Crystal  Space group  Case  Functional  Remark  Result  measured
trigonal ScCu2GaO4  P-3m1  -  SevenNet-l3i5+D3(BJ) (machine-learned potential)  -  volume 11.9 Å³/atom  -
trigonal InGa4AlAs6  P3m1  -  GFN1-xTB (tight binding)  -  lowest optical phonon at the zone centre (negative if imaginary) 22.43 cm⁻¹  -
monoclinic Pt3PdSi4  Pm  biaxially strained by +2.25% in the (010) plane  LDA  -  density of states within about 0.2 eV of the Fermi level 0.251 states/eV per atom; mean in-plane stress, positive in tension 4.646 GPa  -
HgZn3Se2Te2  P3m1  +1.5% biaxial strain in the (0001) plane  PBEsol+U  -  energy relative to the unstrained cell 3.199 meV/atom; mean in-plane stress, positive in tension 1.319 GPa  -
SnSSe  -  sheet  PBE  -  calculated band gap 0.94 eV  -
rhombohedral In5Cl9  R-3c  pressure: 6 GPa  r2SCAN  -  calculated band gap 2.35 eV  -
rhombohedral SrMgSe2  R-3m  biaxially strained by +1.5% in the (0001) plane, cell otherwise fixed  PET-OMat-S+D3(BJ) (machine-learned potential)  -  energy relative to the unstrained cell 4.272 meV/atom; mean in-plane stress, positive in tension 1.781 GPa  -
trigonal HfMoSi2C4  P3m1  biaxially strained by -3% in the (0001) plane  PBE  doubtful  density of states within about 0.2 eV of the Fermi level 0.264 states/eV per atom  -
cubic Pt2AlO4  Fd-3m  with the lattice vectors of Ni2AlO4  LDA  -  density of states within about 0.4 eV of the Fermi level 0.784 states/eV per atom  -
hexagonal Ni2In  P63/mmc  -  PBEsol  doubtful  density of states within about 0.2 eV of the Fermi level 0.663 states/eV per atom  -
LaSi2TaO8  I-4  -  MACE-MPA-0 (machine-learned potential)  -  shear modulus (Hill average) 41.33 GPa; Young's modulus (Hill average) 115.1 GPa; elastic constant C11 309.0 GPa; elastic constant C12 195.2 GPa; elastic constant C13 120.9 GPa; elastic constant C33 199.5 GPa  -
ZrSn3Se5Te3  P3m1  -  rev-vdW-DF2  -  density 6.032 g/cm³; mean distance to the nearest neighbour 2.817 Å; lattice constant a 3.910 Å; lattice constant c 25.47 Å; mean distance from the Sn site to its 6 nearest neighbours 2.858 Å  -
orthorhombic Pb2Si  Imm2  under uniaxial strain of +0.75% in the [100] direction  MACE-MPA-0 (machine-learned potential)  -  energy relative to the unstrained cell 0.141 meV/atom; uniaxial stress, positive in tension 0.183 GPa  -
monoclinic PtPd2NiGe4  Pm  biaxially strained by -3% in the (001) plane  AM05  -  volume 15.0 Å³/atom  -
orthorhombic Zr2HfSiO8  Cmmm  -  MACE-MPA-0 (machine-learned potential)  without LO-TO splitting  top optical phonon 779 cm-1  -
tetragonal BaZnPF  P4/nmm  -  PBEsol+D3(BJ)  -  volume 19.1 Å³/atom  volume 20.42 Å³/atom (293 K, diffraction)